crystal & space group & method & remark & computed band gap [eV] & measured \\
\hline
ordered Cs$_{0.75}$K$_{0.25}$Br & Cmmm, #65 & HSE & - & 5.48 & - \\
Tl3ScCr2Se6 & C2/m & HSE & - & 0.00 & - \\
C$_{14}$H$_{14}$Sn & P$\bar{1}$, #2 & r2SCAN+rVV10 & - & 2.83 & - \\
C18H12ClN5 & P-1 & HSE & - & 4.04 & - \\
HoRu2P2 & No. 139 & r²SCAN & 4f levels left out & 0.00 & - \\
Na$_{6}$CdSn$_{2}$ & C2/m, #12 & HSE & - & 0.00 & - \\
Tl$_{2}$MnTe$_{2}$ & Ibam, #72 & r2SCAN+rVV10 & - & 1.24 & - \\
TlNiNpSe$_{3}$ & P2$_{1}$/m, #11 & HSE & - & 0.00 & - \\
CaMg$_{2}$Al$_{2}$N$_{4}$ & Cm, #8 & HSE & - & 3.40 & - \\
RbThS$_{2}$F & P2$_{1}$/m, #11 & HSE & - & 3.93 & - \\
CaLaTi$_{2}$O$_{6}$ & P2, #3 & HSE & - & 0.91 & - \\
Ta$_{2}$Nb$_{3}$B$_{6}$ & Cmmm, #65 & r²SCAN & - & 0.00 & - \\
Ba3Au2Ga2 & Immm & r²SCAN & - & 0.00 & - \\
Ca$_{6}$AuZn$_{5}$ & Cmmm, #65 & r²SCAN & - & 0.00 & - \\
Pb$_{3}$As$_{2}$Te$_{2}$S$_{4}$ & R$\bar{3}$m, #166 & HSE & - & 0.61 & - \\
ordered W$_{0.5}$Mo$_{0.5}$Te$_{0.5}$Se$_{1.5}$ & P$\bar{6}$m2, #187 & r2SCAN+rVV10 & - & 0.62 & - \\
Ag2HgGeTe2Se2 & Fmm2 & HSE & - & 0.26 & - \\
MgRh$_{4}$Ga$_{3}$ & Pmmm, #47 & r²SCAN & - & 0.00 & - \\
RhCu$_{2}$Zn$_{5}$ & I4/mmm, #139 & r²SCAN & - & 0.00 & - \\
pyrochlore Cd$_{2}$Ru$_{2}$O$_{7}$ & - & HSE & - & 1.49 & - \\
NiGa2S4 & P-3m1 & HSE & - & 2.09 & optical gap 1.5 eV (trigonal layered, single crystal, reflectance with Kramers-Kronig analysis) \\
ZrAgAu & Imm2, #44 & r²SCAN & - & 0.00 & - \\
Ag3Mg2SbO6 & P3112 & HSE & - & 2.35 & - \\
LaAuZn & Pnma, #62 & r²SCAN & - & 0.00 & - \\
KSrVO4 & Pnma & HSE & - & 5.52 & - \\
BiNbF10 & P-1 & r2SCAN+rVV10 & - & 3.49 & - \\
Ba$_{3}$La$_{3}$YSe$_{8}$ & R$\bar{3}$m, #166 & HSE & - & 0.00 & - \\
CaMg$_{6}$Ga$_{2}$ & P4/mmm, #123 & r²SCAN & - & 0.00 & - \\
Na$_{2}$B$_{29}$ & Imm2, #44 & r²SCAN & - & 0.00 & - \\
Cs$_{2}$W(O$_{2}$)$_{4}$ & P2$_{1}$/c, #14 & HSE & - & 4.21 & - \\
ordered Na$_{0.5}$Li$_{0.5}$SnSe$_{2}$ & Fmm2, #42 & HSE & - & 0.00 & - \\
KMnICl2 & P21/m & HSE & - & 5.07 & - \\